{"compound": "tetragonal ThCrO4", "space_group": "#141", "system": "double counting: following, kelvin: 600", "method": "PBEsol+DMFT at 600 K, paramagnetic", "DMFT band gap in the paramagnetic phase [eV]": 1.2, "largest dynamically screened local magnetic moment along a single axis in the paramagnetic phase (DMFT) [μB]": 1.9, "largest single-axis instantaneous local moment from dynamical mean-field theory [μB]": 2.23}
{"compound": "trigonal W2TlRbO8", "space_group": "#164", "method": "HSE06", "average volume per atom [Å³ per atom]": 20}
{"compound": "LiMn2O4", "space_group": "Imma", "method": "r²SCAN", "average volume per atom [Å³ per atom]": 10, "measured": "LiMn2O4 (Fd-3m): volume 9.99 Å³/atom (diffraction)"}
{"compound": "chalcopyrite TlCuS2", "space_group": "I-42d", "method": "GGA-PBE", "E_form [eV atom⁻¹]": -0.2, "measured": "formation enthalpy -98.61 kJ/mol (298 K, EMF with liquid electrolyte)"}
{"compound": "Ag2HgSnS4", "space_group": "Pc", "method": "HSE06", "computed E_g [eV]": 1.2, "measured": "Ag2HgSnS4 (orthorhombic): band gap 1.38 eV (298 K)"}
{"compound": "hexagonal MnMoP2", "space_group": "#194", "system": "non-spin-polarized", "method": "r²SCAN", "calculated density [g/cm3]": 6.71, "E_coh [eV atom⁻¹]": 4.39, "electronic density of states at the Fermi level N(E_F) [per eV per atom]": 0.75}
{"compound": "Rb2K2NiH4", "space_group": "I4/mmm", "method": "HSE06", "computed minimum vertical gap between the valence and conduction bands [eV]": 0.97}
{"compound": "rhombohedral AuRbF6", "space_group": "#148", "method": "r²SCAN+rVV10", "computed E_g [eV]": 2.8}